[r²SCAN] Mg-Hf-Ir-Pt compound MgHfIrPt [I-4m2, No. 119]: size of the Hf NMR quadrupolar coupling CQ = 396 MHz, maximum hafnium nuclear quadrupole resonance (NQR) frequency = 84.9 MHz, main component Vzz of the EFG tensor at Ir = 4.08 ×10²¹ V/m², EFG asymmetry parameter η at the Ir site = 0.00, size of the Ir NMR quadrupolar coupling CQ = 80.5 MHz, maximum iridium nuclear quadrupole resonance (NQR) frequency = 40.3 MHz
[r²SCAN+rVV10 shifted to the HSE06 gap] C17H10F4N2 [P-1, No. 2]: Abbe coefficient = 7.4
[r²SCAN+SOC] FeBe5 [F-43m]: MAE per unit volume = -0.042 MJ/m³, MCA energy = -0.013 meV per magnetic atom
[r²SCAN with HSE06 band edges] PbTi2O6 (lead titanium oxide) [C2/m, No. 12], Nb incorporated on the Ti sublattice (Nb_Ti) (remark: further charges may be stable): (+1/0) level relative to the valence band maximum = 2.21 eV, donor ionization energy (+1/0) = 0.01 eV
[r²SCAN with HSE06 band edges] Bi7Nb3O18 (bismuth niobium oxide) [P1, No. 1], Nb vacancy defect (Vac_Nb), 1a site, fractional coordinates 0.43, 0.96, 0.41, growth limit where the defect forms most readily (remark: further charges may be stable): defect formation energy with EF halfway between the VBM and CBM = 2.87 eV
[r²SCAN with HSE06 band edges] YIn3/InAlAs2(110) (remark: this method failed its lab check): n-type barrier height = 0.46 eV, p-type barrier height = 0.90 eV
[r²SCAN] ScAs3O9 [Cc, No. 9]: single-axis rms displacement u_rms (Sc, 0 K) = 0.044 Å, single-axis rms displacement u_rms (As, 0 K) = 0.038 Å, single-axis rms displacement u_rms (O, 0 K) = 0.064 Å
[r²SCAN+SOC] V-Fe-Ru compound V5Fe4Ru [P4/mmm, No. 123]: orbital magnetic moment of ruthenium with spins along c = 0.015 Bohr magnetons, orbital contribution to the Ru magnetic moment with spins oriented along the a axis = 0.018 Bohr magnetons
[r²SCAN+SOC] CrPd6Te2 [I4mm]: MAE per unit volume = 1.44 MJ/m³, MCA energy = 1.5 meV per magnetic atom
[r²SCAN] Li2CaHgCl6 (lithium calcium mercury chloride) [R3, No. 146]: main component Vzz of the EFG tensor at Hg = 6.43 ×10²¹ V/m², EFG asymmetry parameter η at the Hg site = 0.00
[r²SCAN] CaCu3Sn4O12 [Im-3], at 600 K: κL at 100 nm grain size = 2.5 W/(m K), isochoric volumetric heat capacity = 3.42 MJ/(m³ K), heat-capacity-weighted anharmonic linewidth (% of frequency) = 6.1, cubic anharmonic force as a percentage of the harmonic force at classical thermal displacements = 22
[r²SCAN] RbAu(SO4)2 [P-1], at 300 K: ω at 50% κph accumulation = 64 cm⁻¹
[r²SCAN] copper metaphosphate (CuP2O6) [C2/c, No. 15], at T = 300 K: κ_lat = 1.7 W/(m K), isotopically pure κph = 1.7 W/(m K), phonon thermal diffusivity = 0.76 mm²/s, heat-capacity-weighted anharmonic linewidth (% of frequency) = 2.6
[r²SCAN] Hf-Pt-Au-Zn compound Hf3Pt2AuZn3 [P-62m, No. 189]: main component Vzz of the EFG tensor at Au = 21.2 ×10²¹ V/m², EFG asymmetry parameter η at the Au site = 0.00, size of the Au NMR quadrupolar coupling CQ = 280 MHz, maximum gold nuclear quadrupole resonance (NQR) frequency = 140 MHz
[r²SCAN shifted to the HSE06 gap] AgIrF7 (silver iridium fluoride) [Pnma, No. 62]: refractive index at 589 nm = 2.98
[r²SCAN] Sc8Se3S4 [C2/m, No. 12]: energy of the lowest-lying plasmon = 12.03 eV, width of the energy range where the principal components of Re ε differ in sign = 0.00 eV
[r²SCAN with HSE06 band edges] zinc-blende cadmium sulphide, Ta interstitial (Ta_i), Δμ at the growth limit of lowest defect ΔHf (remark: further charges may be stable): formation energy E_f of the defect with charge +5 for a Fermi level at the top of the valence band = -1.60 eV, formation energy E_f of the defect with charge +4 for a Fermi level at the top of the valence band = -1.12 eV, formation energy E_f of the defect with charge +3 for a Fermi level at the top of the valence band = -0.11 eV
[r²SCAN+SOC] TaMnB2 (tantalum manganese boride) [Pnma, No. 62]: MAE per unit volume = 0.075 MJ/m³, MCA energy = 0.018 meV per magnetic atom
[GGA-PBEsol] rock-salt lithium iodide (remark: without LO-TO splitting): highest phonon wavenumber at q = 0 (without LO–TO splitting) = 158 cm⁻¹ [experiment: LiI (Fm-3m): highest zone-centre phonon = 144 cm⁻¹ (film, far-infrared transmission)]
[HSE] Ca5NbN4F2 [Amm2, No. 38]: calculated minimum vertical gap between the valence and conduction bands = 1.22 eV
[r²SCAN+U] FeSnIrO6 [P-31c]: size of the Ir NMR quadrupolar coupling CQ = 193 MHz, maximum iridium nuclear quadrupole resonance (NQR) frequency = 96.6 MHz
[r²SCAN] RbFeIO6 [P312]: local magnetic moment on Fe = 1.67 Bohr magnetons
[HSE06+SOC] cubic titanium disulfide, hole carriers: (S²σ/τ)_max at room temperature = 7.5 ×10¹⁰ W/(m K² s), (S²σ/τ)_max at T = 600 K = 27 ×10¹⁰ W/(m K² s), (S²σ/τ)_max at T = 900 K = 51 ×10¹⁰ W/(m K² s)
[r²SCAN] 6H-perovskite Ba3YIr2O9: TC = 17 K, magnon energy bandwidth = 78 meV
[r²SCAN with HSE06 band edges] YScO3 [Pnma], Mg on Sc's site, in the growth that favours it most: defect formation energy with EF halfway between the VBM and CBM = -0.59 eV
[r²SCAN] CeIrSi2 (cerium iridium silicide) [Cmcm, No. 63]: main component Vzz of the EFG tensor at Ir = -3.80 ×10²¹ V/m², EFG asymmetry parameter η at the Ir site = 0.85, size of the Ir NMR quadrupolar coupling CQ = 74.9 MHz, maximum iridium nuclear quadrupole resonance (NQR) frequency = 41.8 MHz
[r²SCAN] Ba-Rh-Pd compound Ba6Rh2Pd [P-31m, No. 162]: calculated electronic band gap = 0.00 eV
[r²SCAN shifted to the HSE06 gap] BaRhTaO6 (barium rhodium tantalum oxide) [P312, No. 149]: absorption coefficient at 589 nm from direct transitions = 6.1 per μm
[r²SCAN with HSE06 band edges] Zr5Ti7O24 (zirconium titanium oxide) [Pc, No. 7], vanadium incorporated on the Zr sublattice, 2a site, fractional coordinates 0, 0.08, 0, growth limit where the defect forms most readily (remark: further charges may be stable; Its formation energy is below zero at every Fermi level, so either the crystal takes up this defect in bulk, or a competing phase that would limit it isn't listed): defect formation energy with EF halfway between the VBM and CBM = -0.69 eV
[r²SCAN with HSE06 band edges] Sr2VN3 [C2/c], Mo on V's site (remark: further charges may be stable): donor ionization energy (+1/0) = 0.16 eV
[HSE06+SOC] TaMnFeGe (tantalum manganese iron germanide) [F-43m, No. 216], n-type conduction: Seebeck coefficient at room temperature and a carrier concentration of 1e+18 cm⁻³ = -440 μV K⁻¹, Seebeck coefficient at room temperature and a carrier concentration of 1e+19 cm⁻³ = -247 μV K⁻¹, Seebeck coefficient at room temperature and a carrier concentration of 1e+20 cm⁻³ = -89 μV K⁻¹, Seebeck coefficient at room temperature and a carrier concentration of 1e+21 cm⁻³ = -17 μV K⁻¹
[r²SCAN+rVV10] Cu3Ga3Te4Se2 [C2, No. 5], neutral Ga vacancy defect (Vac_Ga), 4c site (0.12, 1.0, 0.86), under Ga-rich conditions (remark: ends as Cu on Ga's site, 4.2 Å from a vacancy of Cu): formation enthalpy = 1.37 eV